When IrGa3 (P42/mnm) is measured, the formation enthalpy is -165 kJ/mol, or -0.427 eV/atom (298 K, direct synthesis calorimetry). At the LDA level, IrGa₃ (P4₂/mnm, no. 136) (remark: doubtful: it includes the strain energy of another functional's geometry) shows a formation energy of -0.34 eV atom⁻¹.
According to PBE+D3(BJ), Sn2VTe3S2Se (P3m1) has a net magnetic moment μ of 0.14 Bohr magnetons per atom.
When unstrained ZrO2 (phase not stated) is measured, the band gap is 5.6 eV. At the PBEsol level, anatase-type ZrO₂ (I4₁/amd, no. 141) (under biaxial strain of -1% in the (001) plane) shows a calculated band gap of 4.02 eV.
In the lab, FeCO3 (R-3c) shows a volume of 9.75 Å³/atom (diffraction). At the MACE-MPA-0 (machine-learned potential) level, siderite (FeCO₃) (R3̄c, no. 167) shows a volume per atom of 10.1 Å³ per atom.
At the PBEsol level, PtCo₃Si₄ (Amm2, no. 38) (+3.38% [100]/[001] shear strain) shows a net magnetic moment μ of 0.17 Bohr magnetons per atom.
At the PBE level, AgCuS (Cmcm) (+1.5% biaxial strain in the (001) plane) shows a strain energy per atom of 3.286 meV atom⁻¹ and an average in-plane stress (tensile positive) of 1.876 GPa.
According to PBEsol, an isolated sheet of GaSe has a mean nearest-neighbour distance of 2.448 Å, a vertical distance between the top and bottom atoms of 5.303 Å, an a of 3.758 Å, a b-axis lattice constant of 22.15 Å and a mean distance between the selenium site and the 3 closest atoms of 2.476 Å.
In experiments on unstrained BaTiO3 (P4mm), the smallest direct gap is 3.05 eV (298 K, optical absorption). At the r2SCAN level, orthorhombic perovskite BaTiO₃ ([010] axis strained uniaxially by +3%) shows a calculated Eg^dir of 3.669 eV.